DFT results

Calculations on D03 Fe3Ga (Fm-3m) (at 2 GPa) with r²SCAN yield an a-axis lattice constant of 5.771 angstrom, a mass per unit volume of 8.197 g/cm³, a mean nearest-neighbour (NN) spacing of 2.499 angstrom, a shortest Ga–X distance (X in the first shell) of 2.499 angstrom, a distance from gallium to the furthest atom in its first coordination sphere of 2.499 angstrom and a ΔV/V0 of -1.167 %. Experimentally, Fe3Ga (Fm-3m) at ambient pressure has a = 5.812 Å.
With r²SCAN, we obtain for ClCsO₆Ti (P312) ((0001) biaxial strain, ε = -1.2%) a static dielectric constant ε0 of 13.9.
With HSE06, we obtain for AgInTe₂ (I4̄2d) a theoretical direct band gap of 0.983 eV. Experimentally, it has a smallest direct gap of 1.12 eV (300 K, absorption).
With PET-OMat-S (machine-learned potential), we obtain for Al₂CuTi (Imm2) (at the lattice parameters of CoCuAl₂) a lowest zone-centre optic mode frequency (negative when imaginary) of 212.8 cm-1.
With PET-OMAD-S (machine-learned potential), we obtain for MnP-type NiSi (remark: without LO-TO splitting) a highest-frequency Γ mode without LO–TO splitting of 409 cm-1. As measured, NiSi (Pnma) has a highest zone-centre phonon of 398 cm⁻¹ (film, Raman scattering at room temperature).
With MACE-MPA-0 (machine-learned potential), we obtain for Mo₂Nb₄Ti₃ (P3̄m1) a volume of 17.1 A^3/atom.
Calculations on GeH₃Rb (P2₁/m) with LDA yield a volume of 16.5 A^3/atom.
Calculations on AlGa₃Sb₄ (Amm2) (+1.2% uniaxial strain parallel to [001]) with HSEsol yield a volume of 28.4 A^3/atom.